DFT results

## Ta2Zr3 (P3m1)
PBEsol results
D_calc: 10.40 g/cm³
mean NN distance: 2.997 Å
a-axis lattice constant: 2.997 Å
c: 26.10 Å
mean distance between the zirconium site and the 12 closest atoms: 3.084 Å

## Si2TiZr (Pmmm), at p = 2 GPa
LDA results
calculated bandgap energy: 0.00 eV

## β-tin elemental silicon (I4_1/amd)
MS2 results
remark: doubtful: it relaxed to a cell whose proportions differ from the given one's by over 8%
volume per atom: 15.1 Å³/atom
measured: Si (Fd-3m): volume 20.02 Å³/atom (298 K, diffraction)

## GaSbI (P-3m1)
rev-vdW-DF2 results
D(E) averaged from about 0.2 eV below to about 0.2 eV above E_F: 0.382 states/eV per atom